Calculations on Cd2SSe (space group P3m1) (+2.25% biaxial strain in the (0001) plane) with DFT-PBEsol (remark: without LO-TO splitting) yield a highest-frequency Γ mode without LO–TO splitting of 255 cm^-1.
Calculations on trigonal trimagnesium diphosphide (space group P-3m1, #164) with DFT-r2SCAN (remark: without LO-TO splitting) yield a highest-frequency Γ mode without LO–TO splitting of 346 cm^-1.
Calculations on BCT-zinc monoxide (-1.5% uniaxial strain along [100]) with PET-OMat-S (machine-learned potential) (remark: without LO-TO splitting) yield a highest-frequency Γ mode without LO–TO splitting of 553 cm^-1. In the lab, unstrained ZnO (P63mc) shows a highest zone-centre phonon of 551.7 cm⁻¹ (single crystal, 10 K, inelastic neutron scattering).
With SevenNet-l3i5+D3(BJ) (machine-learned potential), we obtain for triclinic ordered Sn<sub>0.5</sub>Ge<sub>0.5</sub>Sb<sub>2</sub>Se<sub>4</sub> (space group P1, #1) (remark: without LO-TO splitting) a highest-frequency Γ mode without LO–TO splitting of 198 cm^-1.
With PET-MAD-S 1.6 (machine-learned potential), we obtain for hexagonal RuMo (space group P-6m2, #187) (-0.8% biaxial strain in the (0001) plane) (remark: without LO-TO splitting) a highest-frequency Γ mode without LO–TO splitting of 148 cm^-1.
With MEAM (force field), we obtain for B2 nickel monoaluminide (space group Pm-3m, #221) (at 1.5 GPa) (remark: without LO-TO splitting) a highest-frequency Γ mode without LO–TO splitting of 312 cm^-1.
With DFT-PBE, we obtain for rhombohedral CdPbSeTe (space group R3m, #160) (at 2 GPa) (remark: without LO-TO splitting) a highest-frequency Γ mode without LO–TO splitting of 132 cm^-1.
With DFT-r2SCAN, we obtain for cubic CdPdY (space group F-43m, #216) (remark: without LO-TO splitting) a highest-frequency Γ mode without LO–TO splitting of 147 cm^-1.
With rigid-ion Morse (force field), we obtain for SnGeSi2O8 (space group Imm2) (remark: without LO-TO splitting) a highest-frequency Γ mode without LO–TO splitting of 1025 cm^-1.
With EAM (force field), we obtain for L10 AuCu (space group P4/mmm) (remark: without LO-TO splitting) a highest-frequency Γ mode without LO–TO splitting of 214 cm^-1.
Calculations on rutile tin(IV) oxide (space group P4<sub>2</sub>/mnm, #136) with DFT-PBE (remark: without LO-TO splitting) yield a highest-frequency Γ mode without LO–TO splitting of 706 cm^-1. When it is measured, the highest zone-centre phonon is 779.5 cm⁻¹ (rutile, powder, 80 K, Raman spectroscopy).
With PET-OMat-S (machine-learned potential), we obtain for tetragonal AlCuPt (space group I4mm, #107) (remark: without LO-TO splitting) a highest-frequency Γ mode without LO–TO splitting of 271 cm^-1.
Calculations on cubic GaMnPt<sub>2</sub> (space group Fm-3m, #225) with PET-OMat-S (machine-learned potential) (remark: without LO-TO splitting) yield a highest-frequency Γ mode without LO–TO splitting of 200 cm^-1.
With DFT (LDA), we obtain for SiGe (space group P-6m2) (-1.5% biaxial strain in the (10-10) plane) (remark: without LO-TO splitting) a highest-frequency Γ mode without LO–TO splitting of 491 cm^-1. Experiment gives Si0.5Ge0.5 (diamond-type random alloy, Fd-3m) a highest zone-centre phonon of 490 cm⁻¹ (film, 300 K, Raman scattering).
With DFT-PBE, we obtain for tetragonal dibarium titanate (space group I4/mmm, #139) (remark: without LO-TO splitting) a highest-frequency Γ mode without LO–TO splitting of 491 cm^-1.
With DFT (LDA), we obtain for rhombohedral ZnGaScO<sub>4</sub> (space group R3m, #160) (remark: without LO-TO splitting) a highest-frequency Γ mode without LO–TO splitting of 673 cm^-1.
With SevenNet-0 (machine-learned potential), we obtain for tetragonal TlZnYC<sub>2</sub> (space group P-4m2, #115) (remark: without LO-TO splitting) a highest-frequency Γ mode without LO–TO splitting of 487 cm^-1.
With MACE-MPA-0 (machine-learned potential), we obtain for tetragonal SnZrSe<sub>4</sub> (space group I-4, #82) (remark: doubtful: it relaxed to a cell whose proportions differ from the given one's by over 8%; without LO-TO splitting) a highest-frequency Γ mode without LO–TO splitting of 212 cm^-1.
With MACE-MPA-0+D3(BJ) (machine-learned potential), we obtain for rhombohedral ordered In<sub>0.5</sub>Ga<sub>0.5</sub>S (space group R3m, #160) (+2% biaxial strain in the (0001) plane) (remark: without LO-TO splitting) a highest-frequency Γ mode without LO–TO splitting of 307 cm^-1.
Calculations on orthorhombic SnPbSSe (space group Pmm2, #25) with PET-OMat-S (machine-learned potential) (remark: without LO-TO splitting) yield a highest-frequency Γ mode without LO–TO splitting of 157 cm^-1.
Calculations on trigonal CuAg<sub>2</sub>ClBr<sub>2</sub> (space group P3m1, #156) with PET-OMat-S (machine-learned potential) (remark: without LO-TO splitting) yield a highest-frequency Γ mode without LO–TO splitting of 169 cm^-1.
With PET-MAD-S 1.6 (machine-learned potential), we obtain for MgCdSe2 (space group P3m1) (remark: without LO-TO splitting) a highest-frequency Γ mode without LO–TO splitting of 279 cm^-1.
With DFT (LDA), we obtain for rutile hafnium(IV) oxide (+1.5% biaxial strain in the (001) plane) (remark: without LO-TO splitting) a highest-frequency Γ mode without LO–TO splitting of 794 cm^-1. In experiments on unstrained HfO2 (P21/c), the highest zone-centre phonon is 773 cm⁻¹ (Raman scattering).
Calculations on trigonal AlInScN<sub>3</sub> (space group P3m1, #156) with PET-OMAD-S (machine-learned potential) (remark: without LO-TO splitting) yield a highest-frequency Γ mode without LO–TO splitting of 663 cm^-1.
Calculations on trigonal ZnCd<sub>2</sub>SeTe<sub>2</sub> (space group P3m1, #156) (+1.5% biaxial strain in the (0001) plane, other dimensions held) with PET-OMAD-S (machine-learned potential) (remark: without LO-TO splitting) yield a highest-frequency Γ mode without LO–TO splitting of 183 cm^-1.
Calculations on LiAlTe2 (space group R-3m) with DFT-PBE (remark: without LO-TO splitting) yield a highest-frequency Γ mode without LO–TO splitting of 329 cm^-1.
With DFT-PBE, we obtain for cubic PtHfSi (space group F-43m, #216) (remark: without LO-TO splitting) a highest-frequency Γ mode without LO–TO splitting of 252 cm^-1.
With PET-OMAD-S (machine-learned potential), we obtain for CdAgCu2 (space group P4/mmm) (remark: without LO-TO splitting) a highest-frequency Γ mode without LO–TO splitting of 196 cm^-1.
With DFT-PBE, we obtain for orthorhombic GePN<sub>3</sub> (space group Amm2, #38) (remark: without LO-TO splitting) a highest-frequency Γ mode without LO–TO splitting of 1066 cm^-1.
With DFT (LDA), we obtain for Cu2O (space group Pn-3m) (remark: without LO-TO splitting) a highest-frequency Γ mode without LO–TO splitting of 689 cm^-1. In experiments on Cu2O (Pn-3m), the highest zone-centre phonon is 605 cm⁻¹ (cuprite, single crystal, infrared reflectance with Kramers-Kronig transformation).
With SevenNet-0 (machine-learned potential), we obtain for tetragonal barium zirconium oxide (space group I4/mcm, #140) (-1% uniaxial strain along [001]) (remark: doubtful; without LO-TO splitting) a highest-frequency Γ mode without LO–TO splitting of 787 cm^-1. Experimentally, unstrained BaZrO3 (cubic perovskite, Pm-3m) has a highest zone-centre phonon of 516 cm⁻¹ (single crystal, infrared reflectivity with Kramers-Kronig analysis).
With vdW-DF-cx, we obtain for diamond (carbon) (remark: without LO-TO splitting) a highest-frequency Γ mode without LO–TO splitting of 1298 cm^-1. Experiment gives it a highest zone-centre phonon of 1332 cm⁻¹ (diamond, single crystal, T2g, Raman).